Computed values

Q: What does r2SCAN give for SbPO4 (I41/amd)?
A: The net spin moment is 0.0 Bohr magnetons per atom.

Task: estimate the r2SCAN, for the best-conducting or the mean polarisation result for tetragonal strontium calcium fluoride SrCaF (P4/nmm, No. 129).
Answer: lowest plasmon energy (best-conducting or mean polarization) 3.38 eV

Task: estimate the r2SCAN result for rhombohedral Cs6CdTl6Pb6 intermetallic (R-3, No. 148).
Answer: theoretical electronic band gap 0.7 eV

Q: What does r2SCAN give for hexagonal indium gallium nitride InGa3N4 (P63mc, No. 186)?
A: The density is 6.40 g/cm^3, the ΔE vs. competing phases is 29 meV atom⁻¹ and the cohesive energy is 4.24 eV per atom.

Q: What does r2SCAN0 give for rhombohedral strontium lutetium oxide Sr3Lu4O9 (R32, No. 155)?
A: The heat of formation is -3.5 eV per atom.

Q: What does PBEsol give for cubic MgCuSn intermetallic (F-43m, No. 216)?
A: The shear elastic modulus is 38 GPa and the Young's modulus of elasticity is 96 GPa.

Q: What does HSE06 give for monoclinic thallium lutetium scandium telluride Tl2LuSc5Te10 (Pm, No. 6)?
A: The net spin moment is 0.0 Bohr magnetons per atom.

Q: What does r2SCAN+rVV10 give for Ag2ScInTe4 (I-42m)?
A: The density is 5.51 g/cm^3, the ΔE vs. competing phases is 107 meV atom⁻¹ and the cohesive energy is 3.42 eV per atom.

Q: What does r2SCAN give for tetragonal SrBi2Ti2Nb2O12 (P-4m2, No. 115)?
A: The net spin moment is 0.0 Bohr magnetons per atom.

Task: estimate the r2SCAN result for the monoclinic GaSiPN4(100) surface (Cc, No. 9).
Answer: γ_surf 2.1 J m-2

Q: What does r2SCAN give for KBa2P (R-3m) (remark: the magnetic order is undecided)?
A: The max. atomic moment is 0.04 μB, the volume magnetization μ0M is 0.04 T and the magnitude of the spin polarization at the Fermi level is 41 %.

Task: estimate the r2SCAN result for Ti4GaC3 MAX phase.
Answer: heat of formation -0.9 eV per atom

Q: What does r2SCAN give for cubic platinic oxide (Fd-3m, No. 227)?
A: The theoretical electronic band gap is 2.2 eV.
Experimentally, PtO2 (P-3m1) has a band gap of 1.8 eV (nanostructure, quoted from Jin et al.).

Q: What does r2SCAN give for La2YGa2Al3O12 (I41/acd)?
A: The B0 is 172 GPa.

Task: estimate the AMSET without the carriers' screening of phonons (r2SCAN's bands fitted to HSE06's, with spin-orbit coupling) result for triclinic LiCuAsP3 (P-1, No. 2) (temperature: 600, bands: hse06, carriers: holes, doping: 19).
Answer: p-type Seebeck coefficient S (10¹⁹ cm⁻³, 600 K, AMSET) 396 μV/K, peak thermoelectric power factor (PF) for holes calculated with AMSET at 600 K 25.1 μW/(cm K²), (S²σ)_max for hole doping along the highest-PF axis (AMSET, T = 600 K) 32.6 μW/(cm K²), best-to-worst-axis S²σ ratio at 600 K from AMSET, at the hole concentration that maximises the best-axis S²σ 1.8 and dimensionless figure of merit at 600 K, optimized over hole concentration, for an assumed phonon thermal conductivity 0.94

Q: What does r2SCAN+U give for monoclinic cobalt iron gold oxide CoFeAu2O4 (P2/m, No. 10)?
A: The V/N is 12 Å³/atom.